## LaLuTa2O8 [C2]
DFT-HSE06 results
lattice parameter along the a axis: 7.064 Å
b lattice parameter: 11.15 Å
lattice parameter c: 5.086 Å
D_calc: 8.680 g cm⁻³
avg. NN distance r_NN: 1.967 Å
interaxial angle β in the conventional cell: 129.8 deg

## La2Ag3AuSi4 [C222, orthorhombic], pressure: 3 GPa
DFT-r2SCAN results
lattice parameter along the a axis: 6.062 Å
b lattice parameter: 10.47 Å
lattice parameter c: 6.039 Å
D_calc: 7.893 g cm⁻³
avg. NN distance r_NN: 2.609 Å
shortest Au–X distance (X in the first shell): 2.574 Å

## NbPt2 [Immm, orthorhombic]
DFT-r2SCAN results
lattice parameter along the a axis: 2.807 Å
b lattice parameter: 3.971 Å
lattice parameter c: 8.518 Å
D_calc: 16.90 g cm⁻³
avg. NN distance r_NN: 2.802 Å
shortest Nb–X distance (X in the first shell): 2.806 Å
measured: a = 2.801, b = 3.951, c = 8.459 Å (diffraction, on the paper's own axes)

## Bi2InO4F [C2/m, monoclinic]
DFT-r2SCAN results
lattice parameter along the a axis: 10.64 Å
b lattice parameter: 3.423 Å
lattice parameter c: 6.812 Å
D_calc: 9.084 g cm⁻³
avg. NN distance r_NN: 2.268 Å
interaxial angle β in the conventional cell: 114.9 deg

## HfSn2S3Se3 [P3m1]
r2SCAN+D3(BJ) results
lattice parameter along the a axis: 3.724 Å
lattice parameter c: 18.24 Å
D_calc: 5.677 g cm⁻³
avg. NN distance r_NN: 2.611 Å

## t-ZrO2
DFT-r2SCAN results
lattice parameter along the a axis: 3.603 Å
lattice parameter c: 5.225 Å
D_calc: 6.032 g cm⁻³
avg. NN distance r_NN: 2.077 Å
shortest O–X distance (X in the first shell): 2.077 Å
d_max from O to its first coordination shell: 2.077 Å
measured: a = 5.11 Å (tetragonal, face-centred fluorite-type cell), density = 6.1 g/cm³ (tetragonal)

## wurtzite CdS, (11-20) in-plane biaxial strain of +0.5%
DFT-r2SCAN results
lattice parameter along the a axis: 4.177 Å
lattice parameter c: 6.808 Å
D_calc: 4.689 g cm⁻³
avg. NN distance r_NN: 2.550 Å
shortest Cd–X distance (X in the first shell): 2.550 Å
d_max from Cd to its first coordination shell: 2.557 Å
measured: unstrained CdS (greenockite (wurtzite), P63mc): a = 4.15, c = 6.73 Å; unstrained CdS (hexagonal, P63mc): density = 4.826 g/cm³ (single crystal, 298 K)

## wurtzite BAs, pressure: 12 GPa
DFT-r2SCAN results
lattice parameter along the a axis: 3.286 Å
lattice parameter c: 5.448 Å
D_calc: 5.589 g cm⁻³
avg. NN distance r_NN: 2.018 Å
shortest B–X distance (X in the first shell): 2.018 Å
d_max from B to its first coordination shell: 2.035 Å
measured: BAs (zincblende, F-43m) at ambient pressure: density = 5.22 g/cm³ (300 K)

## ordered In0.875Al0.125As [F-43m, cubic]
DFT-r2SCAN results
lattice parameter along the a axis: 12.11 Å
D_calc: 5.355 g cm⁻³
avg. NN distance r_NN: 2.588 Å

## In7N3Sb4 [R3, rhombohedral], pressure: 4 GPa
DFT-r2SCAN results
lattice parameter along the a axis: 10.67 Å
lattice parameter c: 9.972 Å
D_calc: 6.754 g cm⁻³
avg. NN distance r_NN: 2.378 Å
shortest Sb–X distance (X in the first shell): 2.733 Å
d_max from Sb to its first coordination shell: 2.816 Å

## TaGa2Al [I4/mmm]
DFT-r2SCAN results
lattice parameter along the a axis: 3.808 Å
lattice parameter c: 8.530 Å
D_calc: 9.326 g cm⁻³
avg. NN distance r_NN: 2.693 Å

## BiSeBr [P2_1/m, monoclinic]
HSE06+D3 results
lattice parameter along the a axis: 7.044 Å
b lattice parameter: 4.142 Å
lattice parameter c: 7.325 Å
D_calc: 6.109 g cm⁻³
avg. NN distance r_NN: 2.889 Å
interaxial angle β in the conventional cell: 110.7 deg
measured: BiSeBr (Pnma): density = 6.94 g/cm³ (298 K, X-ray)